According to r2SCAN+rVV10, Ge1 S1 Si1 [No. 123] has a magnetic moment of 0.0 μ_B/atom.
At the r2SCAN+U level, Mg1 Mn1 O4 Sc1 [No. 78] shows a mean atomic volume of 11 Å³/atom.
At the r²SCAN level, Ni1 Pd5 [No. 187] shows a K0 of 179 GPa.
According to r2SCAN+rVV10, Zn2SnO3(CO3) [P-1] has a calculated density of 5.66 g/cm³, a decomposition energy ΔEd (compound minus competing phases) of 82 meV per atom and a crystal binding energy relative to isolated atoms of 4.81 eV per atom.
According to r2SCAN+rVV10, the (100) face of O9 P4 [No. 11] has an E_surf of 0.2 J/m².
According to r²SCAN, MnTiN [P4/mmm] has a mean atomic volume of 11 Å³/atom.
At the r²SCAN level, CuRh2Se4 [Fd-3m] shows a mean atomic volume of 20 Å³/atom.
According to r2SCAN+U, Cu2 O3 Pb1 [No. 15] (remark: not an altermagnet) has a degree of spin polarisation of a current flowing in the best direction of 0.00 %, a maximum altermagnetic spin splitting of 0.00 eV and a mean altermagnetic band splitting of 0.000 eV.
According to HSE06, BaBeO2 [Cmce] has a calculated band gap of 5.5 eV.
At the r2SCAN+rVV10 level, Al1 Si1 Te3 [No. 162] shows a calculated density of 4.99 g/cm³, a decomposition energy ΔEd (compound minus competing phases) of -15 meV per atom and a crystal binding energy relative to isolated atoms of 3.54 eV per atom.
At the DD-RSH-CAM with spin-orbit coupling level, SrO2 [C2] shows a calculated Eg^dir − Eg (DD-RSH-CAM) of 0.17 eV.
According to HSEsol, Ag1 Li2 O4 V1 [No. 31] has a calculated minimum direct band gap of 4.23 eV, a calculated density of 4.23 g/cm³ and a decomposition energy ΔEd (compound minus competing phases) of 12 meV per atom.
According to PBEsol, the (101) face of N2 Re1 Zr1 [No. 62] has an E_surf of 1.6 J/m².
According to r2SCAN+rVV10, In1 Sc1 Se3 [No. 107] has a magnetic moment of 0.0 μ_B/atom.
At the G0W0@r2SCAN level, La2 Mo1 O7 Sr1 [No. 14] shows a calculated direct–fundamental quasiparticle gap difference (G₀W₀, electron–hole interaction neglected) of 0.02 eV.
According to r²SCAN, As6 Ga8 Pb1 Te1 [No. 216] has a mean atomic volume of 25 Å³/atom.
At the r2SCAN+rVV10 level, O7 Sc1 V1 W1 [No. 2] shows a magnetic moment of 0.0 μ_B/atom.
According to r²SCAN, Ge1 O2 Zr2 [No. 38] (remark: the magnetic order is undecided) has a magnetic moment of 0.1 μ_B/atom.
At the r²SCAN level, Pt3AlO2 [P-3m1] shows a mean atomic volume of 12 Å³/atom.
According to HSE06, Cd6 Se5 Te1 [No. 156] has a calculated minimum direct band gap of 0.85 eV and a bandgap calculated with spin–orbit coupling (SOC) of 0.55 eV.
According to r²SCAN, Bi2 O3 [No. 199] has a mean atomic volume of 18 Å³/atom. In experiments on Bi2 O3 (P-421c), the volume is 16.88 Å³/atom (diffraction).
At the r2SCAN+U level, O3 Ta1 Ti1 [No. 4] shows a calculated density of 7.86 g/cm³, a decomposition energy ΔEd (compound minus competing phases) of 63 meV per atom and an electronic DOS g(EF) of 0.21 per eV per atom.
At the PBEsol level, the (101) surface of LaCr2Th2N6 [I4/mmm] shows an E_surf of 1.4 J/m².
At the r²SCAN level, Li1 Mn1 Po2 [No. 58] shows a calculated density of 7.54 g/cm³, a decomposition energy ΔEd (compound minus competing phases) of 25 meV per atom, a crystal binding energy relative to isolated atoms of 2.80 eV per atom and an electronic DOS g(EF) of 0.22 per eV per atom.